Calculated properties

Crystal	Symmetry	System	Functional	Remark	Result	experiment
fcc Zn	-	-	GGA-PBEsol	-	volume 14.1 Å³ per atom	Zn (P63/mmc): volume 15.21 Å³/atom (diffraction)
ZrAgAu	I4mm, #107	-	RPA@PBEsol	doubtful: it includes the strain energy of another functional's geometry	energy of formation -0.37 eV per atom	-
VAg<sub>2</sub>	Cmcm, #63	-	v2-sregTM	not the ground state	density of states within about 0.2 eV of the Fermi level 0.706 states/eV per atom; spin polarisation near the Fermi level 38.91 %; largest spin moment on one atom 1.615 μB	-
VS2IBr	P-1	-	vdW-DF3-opt2	-	volume 24.5 Å³ per atom	-
TaTiMoS<sub>6</sub>	P3m1, #156	-	r2SCAN+D3(BJ)	-	volume 18.7 Å³ per atom	-
Ba4Y3LuO10	Cm	-3% biaxial strain in the (010) plane, other dimensions held	r2SCAN+SOC	-	calculated band gap 3.07 eV	-
Ga<sub>2</sub>SbBi	I-42d, #122	-	PET-MAD-S 1.6 (machine-learned potential)	-	mean lattice thermal conductivity at 300 K 14.73 W/(m K); lattice thermal conductivity across the c axis at 300 K 14.88 W/(m K); lattice thermal conductivity along the c axis at 300 K 14.44 W/(m K); mean lattice thermal conductivity at 300 K with a single isotope of each element 14.88 W/(m K)	-
AgTeF<sub>6</sub>	Fm-3m, #225	(111)-plane biaxial strain: +1.6%	HSE	-	lowest optical phonon at the zone centre (negative if imaginary) 35.66 cm⁻¹	-
Sc<sub>2</sub>SiTe	R3m, #160	-	PET-MAD-S 1.6 (machine-learned potential)	-	volume 23.1 Å³ per atom	-
FeTaF6	Fm-3m	-	mBEEF	-	net moment 0.38 μB per atom	-
Cd<sub>3</sub>Zn<sub>2</sub>STe<sub>4</sub>	Cm, #8	-	r²SCAN	-	lattice constant a 14.61 Å; lattice constant b 4.408 Å; lattice constant c 10.79 Å; density 5.539 g/cm³; mean distance to the nearest neighbour 2.607 Å; β of the conventional cell 119.4 °	-
Pb<sub>3</sub>Sn<sub>3</sub>S<sub>4</sub>Se<sub>2</sub>	P3m1, #156	-	N12	-	calculated band gap 0.28 eV	-
Ti<sub>2</sub>PdAu<sub>3</sub>	P4mm, #99	-	HSE	-	elastic constant C33 308.9 GPa; elastic constant C44 78.20 GPa; Poisson's ratio (Hill average) 0.330	-
Ca<sub>4</sub>CuZn	P4/mmm, #123	-	PET-OMat-S (machine-learned potential)	-	lowest optical phonon at the zone centre (negative if imaginary) 51.48 cm⁻¹	-
Ca<sub>2</sub>BrF<sub>3</sub>	Pn-3m, #224	-	r2SCAN+D3(BJ)-ATM	-	highest zone-centre vibration of the computed cell 383.0 cm⁻¹	-
CrMn<sub>2</sub>Ru	Fm-3m, #225	using the CrMn<sub>2</sub>Ni cell parameters	r²SCAN	doubtful: a control may not isolate what it is meant to, or may not be quite as described	lowest optical phonon at the zone centre (negative if imaginary) 173.0 cm⁻¹	-
Cs2RbKCl2F2	P2/m	-	PET-MAD-S 1.6+D3(BJ) (machine-learned potential)	-	volume 31.8 Å³ per atom	-
AuPd<sub>2</sub>Al<sub>4</sub>	Cmmm, #65	-	rev-vdW-DF2	-	energy of formation -0.62 eV per atom	-
Ti<sub>4</sub>Pd	I4/mmm, #139	-	optB86b-vdW	-	calculated band gap 0.00 eV	-
ordered MgSe<sub>0.5</sub>Te<sub>0.5</sub>	R-3m, #166	-	SOGGA11	without LO-TO splitting	top optical phonon 315 cm⁻¹	-
Co3TlAl2	P4/mmm	-	LDA	-	volume 12.4 Å³ per atom	-
Cr3Ge	Pm-3n	-3% biaxial strain in the (111) plane	CHGNet 0.3.0 (machine-learned potential)	-	lowest optical phonon at the zone centre (negative if imaginary) 46.75 cm⁻¹	-
ScCu2In3	P6/mmm	-	r2SCAN+SOC	-	volume 19.8 Å³ per atom	-
HfNb<sub>2</sub>Ru<sub>3</sub>	P4/mmm, #123	-	optB88-vdW	-	density of states within about 0.2 eV of the Fermi level 1.206 states/eV per atom	-